Compound & Space group & Case & Functional & Remark & Result & expt. \\
\hline
barium metaniobate (BaNb2O6) & Pbam & - & DFT-HSE06 & - & volume 13.8 A^3/atom & BaNb2O6 (P21/c): volume = 13.86 Å³/atom (diffraction) \\
ordered SbSI0.75Cl0.25 & Cm & - & PBEsol+D3(BJ) & - & electron effective mass m* 0.36 m0 & - \\
Pb2Ge3C & Cm & - & DFT-r2SCAN & without LO-TO splitting & top zone-centre optical mode 602 cm^-1 & - \\
ordered Zr0.5Ti0.5NiGe2 & P4mm & - & MS0 & - & volume 15.1 A^3/atom & - \\
Al4W & I4/m & - & DFT-PBEsol & - & calculated band-gap energy 0.00 eV & - \\
Ag4Si & Cmmm & - & DFT (LDA) & - & formation energy per atom 0.11 eV/atom & - \\
Al3Ag4 & Immm & under biaxial strain of -2% in the (001) plane & HISS & - & calculated band-gap energy 0.00 eV & - \\
Sc2TiCu3 & Cmmm & - & DFT-PBEsol & without LO-TO splitting & top zone-centre optical mode 239 cm^-1 & - \\
Au4Ge4Bi3Sb & P3m1 & - & rev-vdW-DF2 & - & mean density of states in a window of roughly ±0.4 eV centred on E_F 0.462 states/eV per atom & - \\
GaAl3Sb3As & Pmm2 & +0.75% biaxial strain in the (100) plane & PBE0-1/3 & - & softest optical mode frequency at q = 0 (negative if unstable) 67.97 cm^-1 & - \\
strontium metatantalate (SrTa2O6) & P4/mmm & - & DFT-r2SCAN & - & linear birefringence (e-ray index minus o-ray index) -0.009 & - \\
AlZn3MgLi & R3m & - & vdW-DF2 & - & volume 18.1 A^3/atom & - \\
Ti3Ta3Si4 & Amm2 & - & optB86b-vdW & doubtful: it includes the strain energy of another functional's geometry & formation energy per atom -0.72 eV/atom & - \\
AlTiY & P4/nmm & - & DFT-r2SCAN & - & formation energy per atom -0.26 eV/atom & - \\
Ni2CoRu2 & C2/m & - & DFT-r2SCAN & - & magnetic moment 0.74 μB per atom & - \\
Mg2ZnO3 & I4/mmm & - & DFT-r2SCAN & - & volume 9.4 A^3/atom & - \\
Rh3InSrBaO8 & R3m & - & DFT-HSE06 & - & formation energy per atom -1.57 eV/atom & - \\
RuTiW4Ta4 & P-1 & - & DFT-PBEsol & - & volumetric mass density 16.56 g cm⁻³; mean nearest-neighbour distance 2.721 Å; lattice parameter a 5.273 Å; b 5.273 Å; cell length c 6.962 Å; mean separation ⟨d⟩ between ruthenium and its 8 closest neighbors 2.743 Å & - \\
ZnPb6Se7 & I4/mmm & - & DFT-HSE06 & - & electron effective mass m* 0.19 m0 & - \\
Al2Pd & Fm-3m & under biaxial strain of +3.6% in the (001) plane & optB88-vdW & - & mean density of states in a window of roughly ±0.2 eV centred on E_F 0.403 states/eV per atom; mean Fermi velocity ⟨v_F⟩ 10.20 10⁵ m/s; E_strained − E_unstrained 17.73 meV per atom; mean in-plane normal stress in the tension-positive convention 4.323 GPa & - \\
GaIn4P2As3 & I-4m2 & - & DFT (LDA) & - & calculated band-gap energy 0.00 eV & - \\
PdIn2 & Fm-3m & - & MACE-MPA-0 (machine-learned potential) & - & softest optical mode frequency at q = 0 (negative if unstable) 121.5 cm^-1 & - \\
D022 Ni3W & - & - & GAM & - & softest optical mode frequency at q = 0 (negative if unstable) 193.1 cm^-1 & - \\
ordered WSe1.5Te0.5 & P3m1 & under biaxial strain of -1.5% in the (0001) plane & rVV10 & - & E_strained − E_unstrained 6.169 meV per atom; mean in-plane normal stress in the tension-positive convention -2.986 GPa & - \\
Al2Si2O7 & C2/m & - & MACE-MPA-0 (machine-learned potential) & - & formation energy per atom -2.98 eV/atom & Al2Si2O7 (metakaolinite): formation enthalpy = -792.7 kcal/mol (298 K) \\
ordered ZrGe0.5Si0.5O4 & I-4 & - & DD-RSH-CAM & - & calculated E_g (direct) 7.559 eV & - \\
Ga2Se2S & Cm & - & MACE-MPA-0+D3(BJ) (machine-learned potential) & - & volume 22.2 A^3/atom & - \\
SrCaO2 & R-3m & - & DFT-r2SCAN & - & electron effective mass m* 0.54 m0 & - \\
GaAlS2Se & Cm & - & SCAN+rVV10 & - & volume 22.5 A^3/atom & - \\
ordered BeSe0.25S0.75 & I4mm & - & rVV10 & - & volume 16.8 A^3/atom & - \\
cubic Laves phase Pd2Sr & Fd-3m & - & DFT-r2SCAN & - & formation energy per atom -0.67 eV/atom & - \\
Al2NP & P-4m2 & - & GW (G₀W₀@r2SCAN) & - & calculated band-gap energy 2.51 eV & - \\